Computed values

trigonal CdZnS2 (P3m1), under uniaxial strain of -2.4% in the [1-100] direction
functional: PBE+D3(BJ)
computed direct gap E_g,dir: 1.488 eV

rhombohedral NbCu5 (R-3c)
functional: MACE-MPA-0 (machine-learned potential)
lowest optical-branch frequency at the BZ center (negative for an imaginary mode): 59.38 cm^-1

D022 NbAl3, shear strain of +2.25% between the [110] and [001] directions
functional: PW91
density of electronic states g(E) within roughly 0.2 eV on either side of the Fermi level: 0.131 states/eV per atom

orthorhombic TaNb3O8 (Pmmm), +1% equibiaxial strain in (010)
functional: DFT-PBE
d_max from O to its first coordination shell: 2.114 angstrom
lattice strain perpendicular to the (010) planes: -0.442 %

monoclinic CoGe
functional: DFT-PBEsol
remark: doubtful: it includes the strain energy of another functional's geometry
E_f: -0.2 eV atom⁻¹

trigonal CSi2 (P3m1)
functional: DFT-PBEsol
density of electronic states g(E) within roughly 0.2 eV on either side of the Fermi level: 0.185 states/eV per atom

ZnGeN2 (R3m)
functional: PBE+D3(BJ)
K_0: 151 GPa

trigonal TaWC2 (P3m1), under uniaxial strain of -3.6% in the [1-100] direction
functional: DFT-r2SCAN
computed E_g: 0.0 eV

tetragonal Pt6PbSb (P4/mmm), under uniaxial strain of -1.5% in the [110] direction
functional: DFT-PBE
ΔE vs. the undeformed cell: 1.420 meV atom⁻¹
uniaxial stress (tension positive): -1.748 GPa

rhombohedral W2MoN3 (R3)
functional: PET-MAD-S 1.6 (machine-learned potential)
lowest optical-branch frequency at the BZ center (negative for an imaginary mode): 80.21 cm^-1

trigonal Ga2InP3 (P3m1)
functional: DFT-PBEsol
E_f: -0.3 eV atom⁻¹

tetragonal Ba3ZnP2S (P4/mmm)
functional: PBE+D3(BJ)
cell volume per atom: 33 Å3/atom

rhombohedral AgYS2 (R-3m)
functional: DFT-PBEsol
ε(0): 27

orthorhombic SiO2 (Pna2_1)
functional: HSE06@PBE
computed direct gap E_g,dir: 7.566 eV
experimental value: SiO2 (P42/mnm): optical gap = 8.75 eV (single crystal, 290 K, optical absorption threshold)

monoclinic BaPbTi2O6 (Cm)
functional: DFT-r2SCAN
average nearest-neighbor distance at the 12-coordinate Pb site: 2.834 angstrom

MnI2, sheet
functional: MS2
net spin moment: 0.0 μB/atom